First-principles data

With CHGNet 0.3.0 (machine-learned potential), we obtain for SnZnPF (space group P4/mmm) a lowest optical phonon at the zone centre (negative if imaginary) of -257.1 cm⁻¹. Calculations on elpasolite Rb2KCrF6 with revPBE yield a theoretical band gap of 2.45 eV. Calculations on Sn2ZrSiO6 (space group No. 38) with PBE yield an electron effective mass of 0.35 m_e. With PBE, we obtain for PbB2GeO6 (space group No. 148) (remark: doubtful: it includes the strain energy of another functional's geometry) a formation energy of -1.92 eV/atom. Calculations on R-niobia (space group No. 12) (under uniaxial strain of -1% in the [100] direction) with PW91 yield a volume of 14.6 Å³/atom. Experiment gives unstrained Nb2O5 (C2/m) a volume of 14.64 Å³/atom (diffraction). With MACE-MPA-0 (machine-learned potential), we obtain for ordered In0.25Ga0.75P0.5As0.5 (space group No. 25) (+0.5% (001) biaxial strain) a volume of 23.8 Å³/atom. Calculations on rock-salt ZrN (space group Fm-3m) with TPSS yield a volume of 12.1 Å³/atom. As measured, it has a volume of 11.99 Å³/atom (diffraction). Calculations on elemental silver (space group No. 166) (under uniaxial strain of +1.5% in the [1-100] direction) with PBEsol yield a theoretical band gap of 0.00 eV. When unstrained Ag (Fm-3m) is measured, the band gap is 0 eV (a metal, no gap).